Simulation summary

crystal  symmetry  case  theory  remark  top zone-centre optical mode [cm-1]  lab value
Pd3Sr2  Immm  -  PET-OMat-S (machine-learned potential)  without LO-TO splitting  175  -
Zn2Ca2SiGe  P-6m2  -  r2SCAN  without LO-TO splitting  314  -
AgRbS  P63/mmc  -  PET-OMat-S+D3(BJ) (machine-learned potential)  without LO-TO splitting  204  -
In3Hg2Au3Te8  P-4  -  PBEsol  without LO-TO splitting  164  -
HfAs2O6F2  P-3m1  -  SevenNet-0+D3(BJ) (machine-learned potential)  without LO-TO splitting  988  -
Ga5InN5As  P3m1  -  r2SCAN  without LO-TO splitting  678  -
PbFe2Ba3O9  P-3m1  -  PBEsol  not the ground state; without LO-TO splitting  512  -
AgLiMgO2  C2/m  -  PBEsol  without LO-TO splitting  544  -
rutile niobium dioxide  -  in the unit cell of MoO2  r2SCAN  without LO-TO splitting  659  -
Zn3S2Te  R3m  -  PET-OMAD-S (machine-learned potential)  without LO-TO splitting  329  -
GaAgMg2Te4  I-42m  +3% [001] uniaxial strain  PBEsol  without LO-TO splitting  262  -
Ti2ZrMoN4  P-6m2  -  PBEsol  without LO-TO splitting  581  -
CuCNO  P63mc  -  r²SCAN+D3(BJ)  without LO-TO splitting  2418  -
Al3In2As5  I-4m2  1 GPa  PET-MAD-S 1.6 (machine-learned potential)  without LO-TO splitting  385  -
Zn3Mg4O7  I4/mmm  -4.5% equibiaxial strain in (001)  PBEsol  without LO-TO splitting  598  -
MoHfSi2C4  P3m1  -  SOGGA11  without LO-TO splitting  904  -
nickel titanium (TiNi)  Pmma  in the unit cell of TiPd  r2SCAN  without LO-TO splitting  189  -
calcite-type cadmium carbonate  -  6 GPa  r2SCAN  without LO-TO splitting  1439  CdCO3 (R-3c) at ambient pressure: highest zone-centre phonon 1393 cm⁻¹ (powder, Raman at ambient conditions)
BaCdCuAs2  I-4m2  -  HSE06  without LO-TO splitting  179  -
Sc4P3Se  Pm-3m  -  HSE06  without LO-TO splitting  318  -
VFeB2  Amm2  at 10 GPa  PBEsol  without LO-TO splitting  855  -
L12 CrPd3  Pm-3m  +6.75% shear strain between [110] and [001]  HSE06  not the ground state; without LO-TO splitting  237  -
AlRuSr2O6  Fm-3m  -  r2SCAN  not the ground state; without LO-TO splitting  821  -
antiperovskite Ba3SnO  Pm-3m  -  PET-OMat-S (machine-learned potential)  without LO-TO splitting  174  -